Benchmark for CuHgSI (Pna21)

Volume: calculated: PBEsol 25.45 Å³/atom; PET-OMat-S (machine-learned potential) 27.2 Å³/atom; PET-MAD-S 1.6 (machine-learned potential) 26.5 Å³/atom; r2SCAN 26.52 Å³/atom; r2SCAN+rVV10 25.81 Å³/atom; HSE06 27.04 Å³/atom; PBE 27.37 Å³/atom | expt.: 26.18 Å³/atom (diffraction); 26.11 Å³/atom (diffraction)